Simulation summary

Within DFT (PBE), Cs5GdS4 in P42/nmc is found to have a volume of 54.3 Å³ per atom.
Within DFT (r2SCAN), BeAuNb5Ge in Fmmm is found to have a volume of 16.4 Å³ per atom.
Within DFT (PBE), MgRbP in P63/mmc is found to have a volume of 30.5 Å³ per atom.
GaLiCs2F6 in P-3m1 was studied in r2SCAN+rVV10, where its volume equals 16.4 Å³ per atom. In experiments on it, the volume is 17.20 Å³/atom (diffraction).
vacancy-ordered double perovskite Rb2MnCl6 in Fm-3m was studied in DFT (PBE), where its volume equals 29.0 Å³ per atom. As measured, it has a volume of 26.45 Å³/atom (diffraction).
Ni3GeP2 in Cc (no spin) was studied in DFT (r2SCAN), where its volume equals 12.7 Å³ per atom.
PtSrGe2As in I4mm was studied in DFT (r2SCAN), where its volume equals 20.9 Å³ per atom.
LiCaBi in P-62m was studied in DFT (PBE), where its volume equals 26.8 Å³ per atom.
CoBa2SbO6 in P4mm was studied in DFT (r2SCAN), where its volume equals 13.4 Å³ per atom.
Within DFT (r2SCAN), YMnNi in Cmcm is found to have a volume of 17.2 Å³ per atom.
Within r2SCAN+rVV10, RbZn4As3 in P63/mmc is found to have a volume of 22.1 Å³ per atom. Experimentally, RbZn4As3 (P4/mmm) has a volume of 22.52 Å³/atom (200 K, diffraction).
Ni9Mg4Li2P3 in R-3m was studied in DFT (r2SCAN), where its volume equals 12.3 Å³ per atom.
SnBiAgSe3 in C2/m was studied in DFT (r2SCAN), where its volume equals 25.8 Å³ per atom.
Within DFT (r2SCAN), Be2RhMn in Fm-3m is found to have a volume of 10.6 Å³ per atom.
Within DFT (r2SCAN), TiSrBaGeO6 in R3m is found to have a volume of 11.9 Å³ per atom.
Within DFT (r2SCAN), ZrCe3O8 in P4/mmm is found to have a volume of 12.8 Å³ per atom.
Within DFT (r2SCAN), CaAgKF6 in R-3 is found to have a volume of 17.2 Å³ per atom.
Within r2SCAN+D4, TaI4Br in C2/m is found to have a volume of 39.0 Å³ per atom.
thallium tetrathiophosphate in I-43m was studied in DFT (r2SCAN), where its volume equals 27.8 Å³ per atom. Measurements on Tl3PS4 (Pnma) find a volume of 26.53 Å³/atom (diffraction).
Ti2ScCuS6 in P-31m was studied in r2SCAN+rVV10, where its volume equals 18.0 Å³ per atom.
Within DFT (r2SCAN), Sc6Ni16Ge7 in Fm-3m is found to have a volume of 13.3 Å³ per atom.
Within r2SCAN+rVV10, LiBaBi in P63/mmc is found to have a volume of 33.0 Å³ per atom.
potassium chlorate(VII) in I41/a (non-spin-polarized) was studied in DFT (PBE), where its volume equals 16.3 Å³ per atom. In experiments on KClO4 (Pnma), the volume is 14.80 Å³/atom (120 K, diffraction).
Within r2SCAN+rVV10, MnZr2Hf3Sb3 in P63/mcm is found to have a volume of 20.3 Å³ per atom.
hcp cadmium metal was studied in DFT (r2SCAN), where its volume equals 22.1 Å³ per atom. In experiments on it, the volume is 21.59 Å³/atom (diffraction).
2H-molybdenum disulphide in P63/mmc was studied in r2SCAN+rVV10, where its volume equals 18.2 Å³ per atom. In the lab, MoS2 (P63/mmc) shows a volume of 17.86 Å³/atom (diffraction).
Within DFT (PBE), Zr4PtGeTe4 in P2/m is found to have a volume of 27.3 Å³ per atom.
CaBeF4 in P6422 was studied in DFT (PBE), where its volume equals 14.8 Å³ per atom.
Within r2SCAN+rVV10, rhombohedral lanthanum gallate in R-3c is found to have a volume of 11.7 Å³ per atom. Experiment gives LaGaO3 (R-3c) a volume of 11.91 Å³/atom (diffraction).
IrRhTi6 in R-3 was studied in DFT (PBE), where its volume equals 15.8 Å³ per atom.
Within r2SCAN+U, FeIn2O4 in I41/amd is found to have a volume of 13.0 Å³ per atom.
Rb3AsTe3 in P-1 was studied in r2SCAN+rVV10, where its volume equals 40.7 Å³ per atom.